DFT results

Crystal & Space group & Method & Enthalpy of formation [eV/atom] & experiment \\
\hline
niobium diboride & R-3m & DFT (PBEsol) & -0.29 & NbB2 (P6/mmm): formation enthalpy = -219 kJ/mol (298 K, calorimetry) \\
NbTaMo4 & P3m1 & HSE06 hybrid DFT & -0.09 & - \\
Ti3ZnB4 & Pmmm & PET-OMAD-S (machine-learned potential) & -0.89 & - \\
SrHN & I4mm & WC & -0.95 & - \\